According to r2SCAN, Sc2Ni3Sn2 [Cm] has a theoretical band gap of 0.00 eV. At the vdW-DF-cx level, intermetallic CoCu3Au4In4 [P2/m, No. 10] shows a theoretical band gap of 0.00 eV. According to r2SCAN+rVV10, a sheet of ZnTeMoO6 [P21212] (2 layers) has a theoretical band gap of 3.26 eV. According to AM05, ScZrSe3 (scandium zirconium selenide) [P-6c2, No. 188] has a theoretical band gap of 0.00 eV. According to HSE06, the (100) intermetallic Au2Ag surface [Pnma, No. 62] (film thickness 5.8 Å) has a theoretical band gap of 0.00 eV. According to PBEsol, the (010) Pb4SnSe2Te3 surface [C2/m, No. 12] (film thickness 6.7 Å) has a theoretical band gap of 0.00 eV. At the PBEsol level, a (100) film of FePt2Ni (about 9 Å thick, with Mn for the outermost Fe) shows a theoretical band gap of 0.00 eV. According to PBEsol, Zr2SiGe [Pmc21] has a theoretical band gap of 0.00 eV. At the revM06 level, digallium pentatelluride [C2/m, No. 12] shows a theoretical band gap of 2.12 eV. In experiments on Ga2Te5 (I4/m), the smallest direct gap is 1.36 eV (film, optical absorption corrected for scattering). At the r2SCAN+SOC level, the (110) surface of Ca2PtAu [P4/mmm] (12.4 Å film) shows a theoretical band gap of 0.00 eV. According to HSE06, the (100) surface of LaPd4Sn2 [P42/mnm] (12.0 Å film) has a theoretical band gap of 0.00 eV. At the HSE06+D3(BJ) level, a 2D sheet of Hf2ZrSnS8 (hafnium zirconium tin sulfide) [C2/m, No. 12] (1-layer) shows a theoretical band gap of 1.84 eV. According to HSE06, the (100) In2BP3 surface [I-4m2, No. 119] (film thickness 3.7 Å) has a theoretical band gap of 1.32 eV. According to HSEsol, the (001) surface of SrMgGe3 [Cmcm] (6.1 Å film) has a theoretical band gap of 0.00 eV. According to PBEsol, intermetallic RuFeRhGa [F-43m, No. 216] has a theoretical band gap of 0.00 eV. According to PBEsol, TaNb2Mo5C8 [Pm] has a theoretical band gap of 0.00 eV. At the MS-PBEl level, a 2D sheet of titanium monofluoride [R-3m, No. 166] (2 ML) shows a theoretical band gap of 0.00 eV. According to HSE12s+SOC, the (10-10) intermetallic HfZr2 surface [P6/mmm, No. 191] (film thickness 8.6 Å) has a theoretical band gap of 0.00 eV. Experiment gives bulk HfZr2 (phase not stated) a band gap of 0 eV (a metal, no gap). At the WC level, AgSn4 [Ccce] shows a theoretical band gap of 0.00 eV. At the HSE06 level, the (010) surface of Y2NiGe [P21/m] (4.1 Å film) shows a theoretical band gap of 0.32 eV. According to N12, intermetallic Sc8Co3Au3Cu2 [I4/mmm, No. 139] has a theoretical band gap of 0.00 eV. At the r2SCAN level, Y3CuO (yttrium copper oxide) [Cmcm, No. 63] shows a theoretical band gap of 0.00 eV. At the r2SCAN+D3(BJ) level, a 2D sheet of Hf2SSe3 [P2/m, No. 10] (2 ML) shows a theoretical band gap of 0.93 eV. Experimentally, bulk Hf2SSe3 (alloy, P-3m1) has a band gap of 1.35 eV (300 K, optical absorption edge). At the GW (G0W0@r2SCAN) level, a 2D sheet of AgInP2Se6 [P-31c, No. 163] (2 ML) shows a theoretical band gap of 2.10 eV. According to WC, the (100) silicon surface [P21/m, No. 11] (14.2-Å-thick slab passivated with hydrogen) has a theoretical band gap of 0.77 eV. In experiments on bulk Si (phase not stated), the band gap is 1.12 eV (near room temperature). At the HSE06 level, the (11-20) facet of CsYMnBr6 (cesium yttrium manganese bromide) [P312, No. 149] (film thickness 10.5 Å) shows a theoretical band gap of 4.61 eV. At the mBEEF level, Hf2Zr3TiFeSe2 [Cm, No. 8] shows a theoretical band gap of 0.00 eV. According to SCAN, Y5Bi4Sb (yttrium bismuth antimonide) [Immm, No. 71] has a theoretical band gap of 0.00 eV. At the TASK level, the (100) facet of HgTlCl (mercury thallium chloride) [P4/nmm, No. 129] (film thickness 10.9 Å) shows a theoretical band gap of 2.38 eV. According to r2SCANh, SnGeO2 [Pc] has a theoretical band gap of 2.57 eV. At the HSEsol level, intermetallic BaMg6Zn4 [P-6m2, No. 187] shows a theoretical band gap of 0.00 eV. At the HISS level, the (001) facet of Ca3VN3 (calcium vanadium nitride) [Cmcm, No. 63] (film thickness 10.0 Å) shows a theoretical band gap of 1.51 eV.